First-principles data

Compound & Symmetry & Case & measured & Method & Remark & Result \\
\hline
hexagonal Al3 Mn1 Si2 Y3 & #189 & - & - & LDA & - & computed band gap 0.00 eV \\
Sn2GeZnSe4 & Pm & - & - & r²SCAN+rVV10 & - & volume 26.3 Å³/atom \\
rhombohedral Cr1 N4 Ta1 V2 & #160 & - & - & r2SCAN & - & net magnetic moment 0.70 μB/atom \\
monoclinic B1 K3 Sb2 & #15 & - & - & rSCAN & - & hole mass (harmonic mean over directions) 0.674 m_e \\
cubic O6 Sr2 Ta1 Zr1 & #225 & -1.5% uniaxial strain along [110] & - & PET-OMat-S (machine-learned potential) & - & energy relative to the unstrained cell 1.547 meV/atom; uniaxial stress, positive in tension -2.334 GPa \\
C18H4Br4N4S4 & P-1 & - & - & r²SCAN+D4+SOC & doubtful: it includes the strain energy of another functional's geometry & formation energy 0.08 eV/atom \\
LiNbO3-type zinc metagermanate & - & -2.4% biaxial strain in the (11-20) plane & - & DD-RSH-CAM & - & onset of strong absorption (10 per μm) 6.537 eV; reflectance at 589 nm 8.991 %; refractive index at 589 nm 1.857; extinction coefficient at 589 nm 0.000; refractive index at 193 nm 2.169; extinction coefficient at 193 nm 0.120 \\
tetragonal Ge5 S2 Se1 Te2 & #107 & - & - & mTASK & doubtful & onset of strong absorption (10 per μm) 1.021 eV \\
monoclinic Fe2 N1 S3 & #12 & C2/m order with 0% unlike pairs & - & r2SCAN & - & formation energy -0.14 eV/atom \\
hexagonal Ag6 Ca1 La2 & #191 & - & - & PBEsol & - & lowest optical phonon at the zone centre (negative if imaginary) 64.22 cm⁻¹ \\
CaBi2O6 & P-31m & - & - & HSE06+BSE & doubtful: the reference from which the result counts may be unsound & binding energy of the lowest direct exciton 0.506 eV \\
triclinic Au2 H1 P1 Se4 & #1 & - & - & PBEsol+D3(BJ) & doubtful & mean electron effective mass 0.87 m_e \\
rock-salt InP & Fm-3m & - & - & rSCAN & - & density of states within about 0.2 eV of the Fermi level 0.506 states/eV per atom; mean Fermi velocity 6.997 10⁵ m/s \\
trigonal Bi1 In9 Ni5 & #157 & - & - & PBEsol & - & volume 19.5 Å³/atom \\
cubic Co8 Fe4 Ga1 In3 & #221 & - & - & r²SCAN-L & doubtful: it includes the strain energy of another functional's geometry & formation energy -0.02 eV/atom \\
2H-barium nickelate & #194 & -1% biaxial strain in the (0001) plane & unstrained BaNiO3 (P63/mmc): volume = 13.20 Å³/atom (diffraction) & HSE06 & - & volume 13.0 Å³/atom \\